Computed values

Crystal	Symmetry	System	Theory	Remark	Result	experiment
WTaTe4	P-6m2	-1.5% biaxial strain in the (0001) plane	rev-vdW-DF2	-	lattice strain perpendicular to the (0001) planes 0.814 %	-
ordered Ge0.5Si0.5O2	Cmmm, #65	under uniaxial strain of -1% in the [100] direction	GW (G0W0@PBE)	-	computed VBM–CBM gap 5.6 eV	-
K4CuCrS4	I222, #23	-	DFT-LDA	-	lowest zone-centre optic mode frequency (negative when imaginary) 81.62 cm⁻¹	-
SnPbSi2Ge4	I-4	-	DFT-LDA	-	mean atomic volume 24 Å3/atom	-
Pt	-	-	SevenNet-l3i5 (machine-learned potential)	-	mean atomic volume 16 Å3/atom	volume 15.09 Å³/atom (diffraction)
CoMn	Pm-3m	-	DFT (PBE)	-	magnetic moment per atom 2.0 Bohr magnetons per atom	-
CuGa2O4	Fd-3m, #227	-	PET-OMat-S (machine-learned potential)	not the ground state	mean atomic volume 11 Å3/atom	-
4H-SiC	-	-	GFN1-xTB (tight binding)	-	energy relative to the R3m phase 9.05 meV/atom	-
ordered Ga0.8Al0.2P0.8As0.2	Imm2, #44	biaxially strained by -1.6% in the (001) plane	r2SCAN meta-GGA	-	computed min. direct gap 1.849 eV	-
ScMn2AlC	P4/mmm, #123	ferromagnetic (100) sheets with alternating magnetization	DFT-LDA	-	mean atomic volume 12 Å3/atom	-
LaCeBr6	P-6	+3% uniaxial strain along [0001]	HSE06 hybrid DFT	-	magnetic moment per atom 0.1 Bohr magnetons per atom	-
Pt3IrGeSi3	Pm, #6	at p = 16 GPa	rev-vdW-DF2	-	computed VBM–CBM gap 0.0 eV	-
BaAlSn	P-6m2, #187	-	PET-MAD-S 1.6 (machine-learned potential)	-	E_form -0.6 eV atom⁻¹	-
GeSi2O6	C2, #5	in the unit cell of SnSi2O6	DFT (PBE)	-	computed min. direct gap 4.347 eV	-
ordered In0.5Ga0.5As	Cm, #8	under uniaxial strain of +2.4% in the [010] direction	DFT (PBEsol)	-	total energy per atom referenced to zero strain 3.299 meV/atom; stress along the uniaxial loading direction (positive for tension) 1.858 GPa	-
ordered Sn1.5GeSi0.5N4	Pm, #6	under uniaxial strain of -1.5% in the [100] direction	DFT (PBE)	-	a-axis length 8.147 Å; length of lattice vector b 3.256 Å; c-axis length 8.335 Å; ρ 5.393 g/cm³; mean nearest-neighbor separation 1.895 Å; shortest N nearest-neighbour distance 1.745 Å	-